Computed values

Calculations on CsBa2PI2 (P-6m2) with PBE+D3 yield a calculated smallest valence-to-conduction band gap at the same k-point of 1.158 eV. With PET-MAD-S 1.6 (machine-learned potential), we obtain for rhombohedral Sb (R-3m) a mean atomic volume of 31.7 Å^3/atom. As measured, Sb (R-3m) has a volume of 30.20 Å³/atom (diffraction). With GGA-PBEsol, we obtain for ordered MgSe<sub>0.25</sub>Te<sub>0.75</sub> (R3m) a mean atomic volume of 31.5 Å^3/atom. With GGA-PBEsol, we obtain for InGa<sub>2</sub>N<sub>3</sub> (P3m1) a calculated band gap of 0.43 eV. Calculations on LiAg<sub>7</sub> (Fm-3m) with LAK yield a calculated band gap of 0.00 eV. Calculations on Li<sub>2</sub>Ti<sub>7</sub>V<sub>2</sub>O<sub>19</sub> (C2/m) with PBE+U yield a magnetic moment of 0.07 μB per atom. With rev-vdW-DF2, we obtain for ordered SnS<sub>0.5</sub>Se<sub>0.5</sub> (Amm2) a calculated band gap of 0.36 eV. With r²SCAN, we obtain for Hf<sub>2</sub>CGe (Imm2) a mean atomic volume of 15.3 Å^3/atom. With HSE, we obtain for BaSrF4 (P4/mmm) (+2% biaxial strain in the (100) plane, other dimensions held) a calculated smallest valence-to-conduction band gap at the same k-point of 8.406 eV. With SevenNet-l3i5 (machine-learned potential), we obtain for YCr<sub>2</sub>B<sub>6</sub> (Immm) a K<sub>0</sub> of 225 GPa. With GGA-PBE, we obtain for ordered Ba<sub>0.8</sub>Ca<sub>0.2</sub>O (I4/mmm) (+1.6% biaxial strain in the (100) plane) an electron effective mass m* of 0.53 mₑ. With GGA-PBE, we obtain for periclase (MgO) (+3% biaxial strain in the (001) plane) an electron effective mass m* of 0.33 mₑ. With GGA-PBEsol, we obtain for nitratine (NaNO<sub>3</sub>) (R-3c) (+1.5% biaxial strain in the (0001) plane, other dimensions held) a static dielectric constant ε<sub>0</sub> of 5.6. When unstrained NaNO3 (R-3c) is measured, the static permittivity is 5.2 (293 K). With CHGNet 0.3.0 (machine-learned potential), we obtain for Cs4TiSnCl12 (P4/mmm) (at 2 GPa) a mean atomic volume of 28.7 Å^3/atom. Calculations on TiTaCo<sub>6</sub> (P4/mmm) with PET-OMat-S (machine-learned potential) yield a lowest zone-centre optic mode frequency (negative when imaginary) of 138.9 cm⁻¹. With PBE+D4, we obtain for rock-salt LiCl (+4.5% biaxial strain in the (110) plane) an energy difference ΔE with respect to the unstrained lattice of 15.19 meV per atom and a mean in-plane stress σ<sub>∥</sub> (positive = tensile) of 3.021 GPa.